Computed values

r2SCAN+D3(BJ) predicts that tetragonal CS2 (space group P42/mnm) has a ΔE_f of 0.21 eV per atom.
PET-OMat-S (machine-learned potential) predicts that hexagonal Pd-In-Sn compound Pd3InSn2 (space group P-6m2) has a bulk modulus of 98 GPa.
GFN1-xTB (tight binding) gives cubic PtS (platinum sulfide) (space group Fm-3m) an electronic density of states near the Fermi level (within about 0.2 eV) of 0.637 states/eV per atom, a Fermi-surface average of v_F of 8.194 10⁵ m/s and a relative energy vs. the P42/mmc polymorph of 294.2 meV per atom.
rVV10 gives triclinic C3H5N9 (space group P-1) (biaxial ε_∥ = -3%, (001) plane) a volume per atom of 9.4 Å³ per atom. Measurements on unstrained C3H5N9 (P-1) find a volume of 9.92 Å³/atom (150 K, diffraction).
PBEsol gives tetragonal Co2SSe (space group I-42d) a min. optical phonon freq. at Γ (imag. as negative) of -109.3 cm⁻¹.
r2SCANh predicts that X2 phase Y2SiO5 (biaxial ε_∥ = +1%, (001) plane) has a calculated minimum direct energy gap of 6.197 eV. Experiment gives unstrained Y2SiO5 (C2/c) an optical gap of 6.69 eV (8 K).
r²SCAN gives rhombohedral NaGeP (space group R3m) a harmonic mean of the directional hole effective masses of 0.449 m0.
HSE06@PBE predicts that cubic GeHf5N8 (space group F-43m) has a calculated E_g of 1.87 eV.
PET-OMat-S (machine-learned potential) predicts that LaSb (space group P4/mmm) (on the lattice of PuSb) (remark: without LO-TO splitting) has a maximum zone-center phonon frequency (no LO-TO splitting) of 182 cm⁻¹.
PBEsol+SOC predicts that rhombohedral Fe-Ir-Ga compound Fe6IrGa (space group R-3m) has an electronic density of states near the Fermi level (within about 0.2 eV) of 0.812 states/eV per atom, a largest local magnetic moment (spin contribution) of 2.545 Bohr magnetons and a maximum absolute m_orb over all atomic sites of 0.117 Bohr magnetons.
GW (G₀W₀@HSE06) predicts that trigonal Hf2TeSe6 (space group P-31m) has a calculated minimum direct energy gap of 2.400 eV.
AM05 gives trigonal InAl2N2P (space group P3m1) (remark: doubtful: it includes the strain energy of another functional's geometry) a ΔE_f of -0.45 eV per atom.